Simulation summary

- BeBr2 (space group Ibam): PBE+D3(BJ) mean clamped-ion dielectric constant 3.121, n_avg (long-wavelength limit, mean over directions) 1.767
- BaSrZrTiO6 (space group F-43m): DFT-PBE mean clamped-ion dielectric constant 5.473, n_avg (long-wavelength limit, mean over directions) 2.340, ne − no 0.000
- rhombohedral Cs₈BaPbBr₁₂ (space group #148): DFT-PBE mean clamped-ion dielectric constant 2.802, n_avg (long-wavelength limit, mean over directions) 1.674, ne − no 0.013
- monoclinic Ga₂AlN₃ (space group #8): r2SCAN+D3(BJ) mean clamped-ion dielectric constant 4.933, n_avg (long-wavelength limit, mean over directions) 2.221
- cubic K₂AgInCl₆ (space group #225): DFT-PBEsol (remark: doubtful) mean clamped-ion dielectric constant 3.782, n_avg (long-wavelength limit, mean over directions) 1.945
- monoclinic Sc₂GeSiO₇ (space group #8): DFT-PBEsol mean clamped-ion dielectric constant 3.735, n_avg (long-wavelength limit, mean over directions) 1.933
- cubic BST 50/50 (space group #225): DFT-PBE mean clamped-ion dielectric constant 6.561, n_avg (long-wavelength limit, mean over directions) 2.561, ne − no 0.000 [measured: Ba0.5Sr0.5TiO3 (alloy, Pm-3m): electronic permittivity 5.72 (298 K, square of refractive index, film deposited at 40% OMR, refractive index squared), refractive index 2.37 (film, at 600 nm, 298 K)]
- zinc-blende BeSe (space group F-43m): PBE+D3(BJ) mean clamped-ion dielectric constant 6.042, n_avg (long-wavelength limit, mean over directions) 2.458, ne − no 0.000 [measured: electronic permittivity 6.1]
- monoclinic ScGaAl₂N₄ (space group #6): r2SCAN+D3(BJ) mean clamped-ion dielectric constant 5.113, n_avg (long-wavelength limit, mean over directions) 2.261
- monoclinic zinc tin trioxide (space group #12): DFT-PBE (remark: doubtful) mean clamped-ion dielectric constant 5.089
- monoclinic ScGa₂In₃N₆ (space group #12): DFT-PBEsol mean clamped-ion dielectric constant 9.732, n_avg (long-wavelength limit, mean over directions) 3.120
- AlInO3 (space group R3c): DFT-PBE mean clamped-ion dielectric constant 4.230, n_avg (long-wavelength limit, mean over directions) 2.057, ne − no -0.066
- orthorhombic Bi₂Se₂S (space group #62): DFT-PBEsol (remark: doubtful) mean clamped-ion dielectric constant 18.45, n_avg (long-wavelength limit, mean over directions) 4.295
- triclinic CsK₃Tl₄O₄ (space group #1): DFT-PBEsol mean clamped-ion dielectric constant 5.160, n_avg (long-wavelength limit, mean over directions) 2.272
- tetragonal perovskite strontium zirconium trioxide: DFT-r2SCAN mean clamped-ion dielectric constant 4.247, n_avg (long-wavelength limit, mean over directions) 2.061, ne − no 0.027
- monoclinic Li₄ZrTiO₆ (space group #5): DFT-PBEsol mean clamped-ion dielectric constant 4.713, n_avg (long-wavelength limit, mean over directions) 2.171